compound	symmetry	case	expt.	functional	result
HfTe$_{2}$	P$\bar{3}$m1, No. 164	-	a = 3.95, c = 6.66 Å (hexagonal)	PBE+D3(BJ)	lattice parameter a 3.887 Å; length of lattice vector c 6.568 Å; ρ 8.378 g cm⁻³; mean nearest-neighbour distance 2.872 Å; mean spacing of neighbouring layers 6.568 Å
4H-SiC	-	nitrogen dopant on a carbon site (site 2 of 2), 1 out of 16	-	PBEsol	lattice parameter a 3.075 Å; length of lattice vector c 10.06 Å; ⟨d$_{NN}$⟩ (dopant site, 4-fold coordination) 1.918 Å; volume change per atom -0.531 %
WMoO4	-	Ru substituting for Mo in a sheet, 1 in 6	-	PBEsol	lattice parameter a 2.804 Å; cell parameter along the b axis 4.897 Å; geometric thickness (center to center of the outermost atoms) 2.490 Å; ⟨d$_{NN}$⟩ (dopant site, 6-fold coordination) 2.175 Å; ΔA$_{atom}$/A$_{atom}$ 0.911 %
orthorhombic PtSi	Pnma, No. 62	-	a = 5.61, b = 3.6, c = 5.95 Å (powder, X-ray diffraction, on the paper's own axes)	PBE	lattice parameter a 5.661 Å; cell parameter along the b axis 3.625 Å; length of lattice vector c 5.998 Å
Al$_{2}$GeSiO$_{7}$	Cm, No. 8	-	-	PBEsol	lattice parameter a 6.355 Å; cell parameter along the b axis 7.843 Å; length of lattice vector c 4.927 Å; ρ 3.827 g cm⁻³; mean nearest-neighbour distance 1.706 Å; cell angle beta (conventional cell) 109.5 deg
GaSc$_{5}$YN$_{7}$	Cm, No. 8	sulfur dopant on a nitrogen site (next to 6 Sc), 14.3% S-doped	-	PBEsol	lattice parameter a 10.80 Å; cell parameter along the b axis 3.233 Å; length of lattice vector c 9.864 Å; ⟨d$_{NN}$⟩ (dopant site, 6-fold coordination) 2.489 Å; volume change per atom 6.717 %
Zn$_{5}$MgO$_{6}$	P31m, No. 157	-	-	PBE	lattice parameter a 5.693 Å; length of lattice vector c 5.286 Å
PtRhO$_{4}$	Cmmm, No. 65	bismuth dopant on a rhodium site, 1 out of 4	-	PBEsol	lattice parameter a 6.426 Å; cell parameter along the b axis 6.493 Å; length of lattice vector c 3.186 Å; ⟨d$_{NN}$⟩ (dopant site, 6-fold coordination) 2.127 Å; volume change per atom 5.135 %
Ag$_{2}$S	Pn$\bar{3}$m, No. 224	-	Ag2S (α, monoclinic, P21/c): density 7.23 g/cm³	PBE	lattice parameter a 5.443 Å; ρ 5.104 g cm⁻³; mean nearest-neighbour distance 2.357 Å; average bond length from S to its 4 closest atoms 2.357 Å
Ti$_{2}$CO	R$\bar{3}$m, No. 166	-	-	PBEsol	lattice parameter a 3.005 Å; length of lattice vector c 15.02 Å
SnSi$_{2}$O$_{6}$	C2, No. 5	antimony dopant on a tin site, 1 out of 4	-	PBEsol	lattice parameter a 9.148 Å; cell parameter along the b axis 4.884 Å; length of lattice vector c 5.781 Å; ⟨d$_{NN}$⟩ (dopant site, 4-fold coordination) 1.985 Å; volume change per atom 1.257 %
In2GaAlN4	Pm	-	-	PBE	lattice parameter a 5.529 Å; cell parameter along the b axis 3.367 Å; length of lattice vector c 5.833 Å
Zn$_{2}$CdSe$_{3}$	P3m1, No. 156	chlorine dopant on a selenium site (next to 4 Zn), 1 out of 12	-	PBE	lattice parameter a 4.183 Å; length of lattice vector c 10.30 Å; ⟨d$_{NN}$⟩ (dopant site, 4-fold coordination) 2.692 Å; volume change per atom 2.196 %
Se	C2, No. 5	-	Se (hexagonal (metallic), P3121): density 4.79 g/cm³	PBE+D3(BJ)	lattice parameter a 7.030 Å; cell parameter along the b axis 4.060 Å; length of lattice vector c 5.136 Å; ρ 5.368 g cm⁻³; mean nearest-neighbour distance 2.445 Å; average bond length from Se to its 2 closest atoms 2.445 Å
Au$_{3}$Rb$_{2}$KSb$_{2}$	R$\bar{3}$m, No. 166	-	-	r2SCAN	lattice parameter a 6.493 Å; length of lattice vector c 21.85 Å
B2NAs	C2/m	-	-	PBE	lattice parameter a 13.23 Å; cell parameter along the b axis 2.634 Å; length of lattice vector c 5.380 Å; cell angle beta (conventional cell) 104.4 deg